Compound & Space group & Case & Method & Result & observed \\
\hline
trigonal LiCuIBr & #156 & - & r2SCAN meta-GGA & frequency of the lowest Γ-point optical mode (negative values denote imaginary frequencies) 39.92 cm-1; direction-averaged optical dielectric constant 3.954 & - \\
orthorhombic TiTa & #65 & ε$_{biax}$ = +3% in the (001) plane, all other strains zero & DFT (PBEsol) & frequency of the lowest Γ-point optical mode (negative values denote imaginary frequencies) -64.55 cm-1 & - \\
hexagonal HfS$_2$ & #186 & - & PBE+D3(BJ) & frequency of the lowest Γ-point optical mode (negative values denote imaginary frequencies) 19.96 cm-1; direction-averaged optical dielectric constant 8.727 & HfS2 (CdI2 type, P-3m1): electronic permittivity 5.3 (in the basal plane, 298 K, infrared reflectance) \\
2H-WS2 & P63/mmc & -2.25% uniaxial strain along [11-20] & r²SCAN+D3(BJ) & frequency of the lowest Γ-point optical mode (negative values denote imaginary frequencies) 25.60 cm-1 & - \\
Mg2ZnO3 & Immm & -2.4% biaxial strain in the (010) plane & DFT (PBEsol) & frequency of the lowest Γ-point optical mode (negative values denote imaginary frequencies) 185.6 cm-1; direction-averaged optical dielectric constant 3.721 & - \\
trigonal HfNbWC$_3$ & #156 & - & MACE-MPA-0 (machine-learned potential) & frequency of the lowest Γ-point optical mode (negative values denote imaginary frequencies) 61.82 cm-1 & - \\
rhombohedral SnGeC$_8$ & #160 & - & SevenNet-0 (machine-learned potential) & frequency of the lowest Γ-point optical mode (negative values denote imaginary frequencies) 75.45 cm-1 & - \\
hexagonal ThRh$_2$ & #194 & under 3 GPa & PET-OMat-S (machine-learned potential) & frequency of the lowest Γ-point optical mode (negative values denote imaginary frequencies) 67.90 cm-1 & - \\
R8 Si & R-3 & -2% biaxial strain in the (0001) plane & r2SCAN meta-GGA & frequency of the lowest Γ-point optical mode (negative values denote imaginary frequencies) 142.8 cm-1 & - \\
elpasolite Cs$_2$NaInCl$_6$ & - & under biaxial strain of +0.8% in the (001) plane & DFT (PBEsol) & frequency of the lowest Γ-point optical mode (negative values denote imaginary frequencies) 15.08 cm-1; direction-averaged optical dielectric constant 2.952; long-wavelength index of refraction (isotropic average) 1.718; n$_e$ − n$_o$ -0.001 & - \\
alpha-Ti & - & under biaxial strain of -2.4% in the (0001) plane & vdW-DF-C09 & frequency of the lowest Γ-point optical mode (negative values denote imaginary frequencies) 120.9 cm-1 & - \\
trigonal InBNP & #156 & - & DFT (PBE) & frequency of the lowest Γ-point optical mode (negative values denote imaginary frequencies) 130.4 cm-1 & - \\
cubic LaAlO$_3$ & #221 & under biaxial strain of +1.6% in the (001) plane & DFT (PBEsol) & frequency of the lowest Γ-point optical mode (negative values denote imaginary frequencies) 127.1 cm-1 & - \\
rhombohedral CsO$_3$Cl & #160 & under biaxial strain of +0.75% in the (11$\bar{2}$0) plane & DFT (PBE) & frequency of the lowest Γ-point optical mode (negative values denote imaginary frequencies) 53.51 cm-1; direction-averaged optical dielectric constant 2.361; long-wavelength index of refraction (isotropic average) 1.537 & unstrained CsO3Cl (R3m): refractive index 1.508 (powder, at 589 nm, along c, grain immersion in white light) \\
monoclinic BaCaMg$_4$As$_4$ & #10 & under biaxial strain of -0.8% in the (001) plane & DFT (PBEsol) & frequency of the lowest Γ-point optical mode (negative values denote imaginary frequencies) 86.55 cm-1 & - \\
rhombohedral Ge$_3$Si & #160 & under biaxial strain of -3% in the (10$\bar{1}$0) plane & Tersoff (force field) & frequency of the lowest Γ-point optical mode (negative values denote imaginary frequencies) 113.7 cm-1 & - \\
Sc3BSn & Pm-3m & +2% uniaxial strain along [111] & DFT (PBEsol) & frequency of the lowest Γ-point optical mode (negative values denote imaginary frequencies) 117.3 cm-1 & - \\
rock-salt SnTe & #225 & under biaxial strain of -2% in the (001) plane & DFT (PBEsol) & frequency of the lowest Γ-point optical mode (negative values denote imaginary frequencies) 39.05 cm-1 & - \\
GeBi$_2$Te$_4$ & - & two-dimensional crystal & DFT (PBE) & frequency of the lowest Γ-point optical mode (negative values denote imaginary frequencies) 22.41 cm-1 & - \\
rhombohedral AgHF$_2$ & #166 & in the NaHF$_2$ lattice & DFT (PBEsol) & frequency of the lowest Γ-point optical mode (negative values denote imaginary frequencies) 126.8 cm-1 & - \\
cubic SrSnO$_3$ & #221 & under uniaxial strain of +1% in the [001] direction & DFT (PBE) & frequency of the lowest Γ-point optical mode (negative values denote imaginary frequencies) 40.29 cm-1; direction-averaged optical dielectric constant 4.464; long-wavelength index of refraction (isotropic average) 2.113 & - \\
trigonal NbTa$_2$ & #164 & - & DFT (PBEsol) & frequency of the lowest Γ-point optical mode (negative values denote imaginary frequencies) -67.60 cm-1 & - \\
TaWGe2Si2 & C2/m & - & PET-MAD-S 1.6 (machine-learned potential) & frequency of the lowest Γ-point optical mode (negative values denote imaginary frequencies) 136.4 cm-1 & - \\
trigonal Cu$_2$InScO$_4$ & #164 & - & SevenNet-0 (machine-learned potential) & frequency of the lowest Γ-point optical mode (negative values denote imaginary frequencies) 38.60 cm-1 & - \\
orthorhombic AsTaSe$_4$ & #65 & - & MACE-MPA-0 (machine-learned potential) & frequency of the lowest Γ-point optical mode (negative values denote imaginary frequencies) -74.01 cm-1 & - \\
tetragonal ZrNbO$_4$ & #115 & - & PET-OMat-S (machine-learned potential) & frequency of the lowest Γ-point optical mode (negative values denote imaginary frequencies) 111.7 cm-1 & - \\
trigonal Cd$_5$ZnS$_5$Se & #156 & - & DFT (PBE) & frequency of the lowest Γ-point optical mode (negative values denote imaginary frequencies) 25.68 cm-1 & - \\
trigonal Ge$_5$Si$_3$ & #156 & under uniaxial strain of +1.2% in the [1$\bar{1}$00] direction & PET-MAD-S 1.6 (machine-learned potential) & frequency of the lowest Γ-point optical mode (negative values denote imaginary frequencies) 53.79 cm-1 & - \\
HfSnGe2O8 & Cm & - & MACE-MPA-0 (machine-learned potential) & frequency of the lowest Γ-point optical mode (negative values denote imaginary frequencies) 82.59 cm-1 & - \\
trigonal ZnSiN$_2$ & #156 & ε$_{biax}$ = +3.6% in the (0001) plane, all other strains zero & DFT (PBEsol) & frequency of the lowest Γ-point optical mode (negative values denote imaginary frequencies) 167.9 cm-1 & - \\
tetragonal ScBiO$_2$Se & #107 & - & MACE-MPA-0 (machine-learned potential) & frequency of the lowest Γ-point optical mode (negative values denote imaginary frequencies) 37.83 cm-1 & - \\
NaHS & P21/m & +1.8% shear strain between [001] and [010] & DFT (PBEsol) & frequency of the lowest Γ-point optical mode (negative values denote imaginary frequencies) 75.46 cm-1 & - \\